Simulation summary

| Formula | Symmetry | System | Method | Remark | Cell volume per atom [A^3/atom] | experimental value |
|---|---|---|---|---|---|---|
| orthorhombic tantala (Ta$_2$O$_5$) | Cmmm, No. 65 | - | vdW-DF2 | - | 15 | Ta2O5 (Pmmm): volume 12.73 Å³/atom (diffraction) |
| orthorhombic CdMnS$_3$Zn | Imm2, No. 44 | ε$_{biax}$ = -0.75% in the (001) plane | PET-OMat-S+D3(BJ) (machine-learned potential) | - | 22 | - |
| SnGeS2Se2 | P3m1 | - | rVV10 | - | 24 | - |
| fcc indium | - | - | DFT (PBE) | - | 28 | In (I4/mmm): volume 26.02 Å³/atom (diffraction) |
| rhombohedral Cl$_2$CuLi | R-3m, No. 166 | - | SevenNet-0 (machine-learned potential) | - | 17 | - |
| orthorhombic O$_8$SiTiZr$_2$ | Cmmm, No. 65 | -2% axial strain in the [100] direction | DFT (PBE) | - | 11 | - |
| oP10-iron tetraboride | - | at p = 5 GPa | PET-OMAD-S (machine-learned potential) | - | 7 | FeB4 (Pnnm) at ambient pressure: volume 7.28 Å³/atom (diffraction) |
| 6H-zinc sulphide | - | ε$_{biax}$ = -0.8% in the (0001) plane | DFT (PBEsol) | - | 19 | unstrained ZnS (16-layer polytype, P63mc): volume 19.78 Å³/atom (diffraction) |
| β-tin Si | I41/amd | - | DFT (PBEsol) | - | 15 | Si (Fd-3m): volume 20.02 Å³/atom (298 K, diffraction) |
| tetragonal Ba$_2$O$_6$SnTi | P4/mmm, No. 123 | +1.2% axial strain in the [001] direction | PET-MAD-S 1.6 (machine-learned potential) | - | 14 | - |
| trigonal MoN$_2$Ti | P-3m1, No. 164 | +2% axial strain in the [1-100] direction | MACE-MPA-0 (machine-learned potential) | - | 10 | - |
| w-boron nitride | P6$_3$mc, No. 186 | - | PW91 | - | 6 | BN (F-43m): volume 5.91 Å³/atom (diffraction) |
| CaHgGeSe3 | P-6 | - | r2SCAN meta-GGA | - | 31 | - |
| cadmium telluride (CdTe) | - | - | DFT (PBE) | - | 37 | volume 34.01 Å³/atom (diffraction) |
| trigonal ordered W$_{0.75}$Mo$_{0.25}$S$_{0.5}$Se$_{1.5}$ | P3m1, No. 156 | -1% axial strain in the [1-100] direction | PET-OMAD-S+D3(BJ) (machine-learned potential) | - | 18 | - |
| cubic LaO$_6$RbSrTe | F-43m, No. 216 | ε$_{biax}$ = -1.6% in the (111) plane | PET-OMAD-S (machine-learned potential) | doubtful: the cells may differ in a second way, such as a distortion that only some of them made, so their differences needn't come from the stated change | 17 | - |